When NbTaN2 in P-3m1 is calculated with PBE (remark: without LO-TO splitting), the highest phonon wavenumber at q = 0 (without LO–TO splitting) is 530 cm⁻¹.
We ran PBE on wurtzite cadmium sulfide in P6₃mc ((0001) in-plane biaxial strain of -0.8%) (remark: without LO-TO splitting) and found that its highest phonon wavenumber at q = 0 (without LO–TO splitting) is 284 cm⁻¹. When CdS (F-43m) is measured, the highest zone-centre phonon is 246 cm⁻¹ (film, 4.1 nm, 100 K, in situ resonant Raman).
We ran PET-OMat-S (machine-learned potential) on TiMnSi2 in P21 (remark: without LO-TO splitting) and found that its highest phonon wavenumber at q = 0 (without LO–TO splitting) is 456 cm⁻¹.
When wurtzite zinc telluride in P6₃mc (-3% axial strain along [0001] at fixed cross-section) is calculated with PET-OMat-S+D3(BJ) (machine-learned potential) (remark: without LO-TO splitting), the highest phonon wavenumber at q = 0 (without LO–TO splitting) is 198 cm⁻¹. Experiment gives unstrained ZnTe (F-43m) a highest zone-centre phonon of 176.8 cm⁻¹ (inelastic neutron scattering at room temperature).
We ran MACE-MPA-0 (machine-learned potential) on TiSiC₂ in P3m1 ((112̄0) in-plane biaxial strain of +1.6%, no out-of-plane cell relaxation) (remark: without LO-TO splitting) and found that its highest phonon wavenumber at q = 0 (without LO–TO splitting) is 624 cm⁻¹.
We ran r²SCAN on MoCu in P4/mmm (remark: without LO-TO splitting) and found that its highest phonon wavenumber at q = 0 (without LO–TO splitting) is 254 cm⁻¹.
When rock-salt CsCl in Fm-3m is calculated with PET-OMat-S (machine-learned potential) (remark: without LO-TO splitting), the highest phonon wavenumber at q = 0 (without LO–TO splitting) is 87 cm⁻¹. Measurements on CsCl (Pm-3m) find a highest zone-centre phonon of 101 cm⁻¹ (film, far-infrared transmission).
We ran PBEsol on Ba₂TiPbO₆ in Fm3̄m (remark: without LO-TO splitting) and found that its highest phonon wavenumber at q = 0 (without LO–TO splitting) is 722 cm⁻¹.
When CdV₂SnO₆ in R3 is calculated with PET-OMat-S (machine-learned potential) (remark: without LO-TO splitting), the highest phonon wavenumber at q = 0 (without LO–TO splitting) is 589 cm⁻¹.
We ran PBEsol on InScN2 in P3m1 (at 9 GPa) (remark: without LO-TO splitting) and found that its highest phonon wavenumber at q = 0 (without LO–TO splitting) is 584 cm⁻¹.
We ran PBE on KSrCO3F in P-6m2 (+3% biaxial strain in the (11-20) plane) (remark: without LO-TO splitting) and found that its highest phonon wavenumber at q = 0 (without LO–TO splitting) is 1404 cm⁻¹.
When a freestanding sheet of tin disulfide (SnS₂) is calculated with PBEsol+D3(BJ) (remark: without LO-TO splitting), the highest phonon wavenumber at q = 0 (without LO–TO splitting) is 367 cm⁻¹.
We ran PBE on Y₃GaN₄ in P3m1 (remark: without LO-TO splitting) and found that its highest phonon wavenumber at q = 0 (without LO–TO splitting) is 592 cm⁻¹.
When zinc selenide (ZnSe) ((001) in-plane biaxial strain of +3%, no out-of-plane cell relaxation) is calculated with Stillinger-Weber (force field) (remark: without LO-TO splitting), the highest phonon wavenumber at q = 0 (without LO–TO splitting) is 322 cm⁻¹. In the lab, unstrained ZnSe (zincblende, F-43m) shows a highest zone-centre phonon of 207 cm⁻¹ (Raman scattering).
When rock-salt ZrN in Fm-3m is calculated with AM05 (remark: without LO-TO splitting), the highest phonon wavenumber at q = 0 (without LO–TO splitting) is 495 cm⁻¹.
We ran PET-OMat-S (machine-learned potential) on Ba₂LaFeO₆ in Fm3̄m (remark: without LO-TO splitting) and found that its highest phonon wavenumber at q = 0 (without LO–TO splitting) is 543 cm⁻¹.
When Cd2SeTe in P3m1 is calculated with PBE (remark: without LO-TO splitting), the highest phonon wavenumber at q = 0 (without LO–TO splitting) is 163 cm⁻¹.
When Sb2S3 in R-3m (+0.75% biaxial strain in the (0001) plane) is calculated with PBE+D3(BJ) (remark: without LO-TO splitting), the highest phonon wavenumber at q = 0 (without LO–TO splitting) is 284 cm⁻¹.
We ran optB88-vdW on ordered Zn₀.₅Hg₀.₅S in P3m1 (in the CdHgS₂ lattice) (remark: without LO-TO splitting) and found that its highest phonon wavenumber at q = 0 (without LO–TO splitting) is 268 cm⁻¹.
We ran rigid-ion Morse (force field) on ordered Sn₀.₅Ge₀.₅O₂ in Cmmm ((001) in-plane biaxial strain of +3%, no out-of-plane cell relaxation) (remark: without LO-TO splitting) and found that its highest phonon wavenumber at q = 0 (without LO–TO splitting) is 834 cm⁻¹.
We ran MACE-MPA-0 (machine-learned potential) on Sr2HfTiO6 in Pmm2 (remark: without LO-TO splitting) and found that its highest phonon wavenumber at q = 0 (without LO–TO splitting) is 776 cm⁻¹.
When Hf₂Zr₂N₃ in R3m is calculated with MACE-MPA-0 (machine-learned potential) (remark: without LO-TO splitting), the highest phonon wavenumber at q = 0 (without LO–TO splitting) is 532 cm⁻¹.
When PbSnSSe in P4/mmm (uniaxial strain ε = +1% along [110]) is calculated with PET-OMat-S (machine-learned potential) (remark: without LO-TO splitting), the highest phonon wavenumber at q = 0 (without LO–TO splitting) is 95 cm⁻¹.
We ran GFN1-xTB (tight binding) on Ga₃Al₃P₅As in Pmm2 (remark: without LO-TO splitting) and found that its highest phonon wavenumber at q = 0 (without LO–TO splitting) is 401 cm⁻¹.